Simulation summary

tetragonal Pt2Mo (space group I4/mmm, tetragonal) | MACE-MPA-0 (machine-learned potential) | formation energy: -0.25 eV per atom
Hf2InN (space group R-3m) | WC | density of states within about 0.2 eV of the Fermi level: 0.366 states/eV per atom | mean Fermi velocity: 4.631 10⁵ m/s
monoclinic CoZr2Si2 (space group C2/m, monoclinic), uniaxial strain ε = -3% along [100] | PET-OMat-S (machine-learned potential) | lowest optical phonon at the zone centre (negative if imaginary): 128.1 cm⁻¹
orthorhombic In5Ti3 (space group Pmmm, orthorhombic) | DFT-HSE06 | density of states within about 0.2 eV of the Fermi level: 0.407 states/eV per atom | shear modulus (Hill average): 53.43 GPa | Young's modulus (Hill average): 135.0 GPa | Poisson's ratio (Hill average): 0.264 | longitudinal speed of sound in a polycrystal: 4.706 km/s | transverse speed of sound in a polycrystal: 2.667 km/s
Be5Ti (space group P6/mmm) | PBEsol+SOC | density of states within about 0.2 eV of the Fermi level: 0.324 states/eV per atom
hexagonal NbNaTe2 (space group P-6m2, hexagonal) | DFT-r2SCAN | calculated band gap: 0.54 eV
ScInO3 (space group Pna21) | DFT-PBEsol | bulk modulus: 181 GPa
D019 Ti3Ga (space group P63/mmc) | DFT-HSE06 (remark: without LO-TO splitting) | highest zone-center phonon: 312 cm⁻¹
trigonal Zn5MgS3Te3 (space group P3m1, trigonal) | PET-OMAD-S (machine-learned potential) | shear modulus (Hill average): 23.30 GPa | Young's modulus (Hill average): 61.28 GPa | elastic constant C11: 87.20 GPa | elastic constant C12: 40.60 GPa | elastic constant C13: 32.93 GPa | elastic constant C33: 110.4 GPa
orthorhombic Sn2Cs2Cl5I (space group Amm2, orthorhombic), under biaxial strain of -1% in the (001) plane | M06-2X | calculated band gap: 4.08 eV
tetragonal Al5P3Sb2 (space group I-4m2, tetragonal) | PET-OMAD-S (machine-learned potential) | shear modulus (Hill average): 33.12 GPa | Young's modulus (Hill average): 85.59 GPa | elastic constant C11: 114.7 GPa | elastic constant C12: 34.90 GPa | elastic constant C13: 55.14 GPa | elastic constant C33: 97.89 GPa
tetragonal AuPt2Hf (space group P4/mmm, tetragonal) | MACE-MPA-0 (machine-learned potential) | volume: 16.8 Å³ per atom
tetragonal Y2O2Te (yttrium oxytelluride) (space group I4/mmm, tetragonal) | DFT (LDA) | volume: 18.0 Å³ per atom
Nb5Mo3 (space group P4/mmm) | r²SCAN+SOC | density of states within about 0.2 eV of the Fermi level: 0.765 states/eV per atom
tetragonal BiGa2Rh4Ta4Sb (space group I-4, tetragonal) | DFT-PBEsol | elastic Debye temperature: 303.8 K
cubic PtHfSi (space group F-43m, cubic), uniaxial strain ε = +1% along [001] | DFT-r2SCAN | volume: 18.6 Å³ per atom; vs measured: unstrained PtHfSi (Pnma): volume = 15.91 Å³/atom (diffraction)